K2Cr3O10 (P21/c): theory against experiment

Volume. Calculations give 15.98 Å³/atom with r²SCAN. In the lab it is 15.84 Å³/atom (diffraction) and 16.40 Å³/atom (diffraction).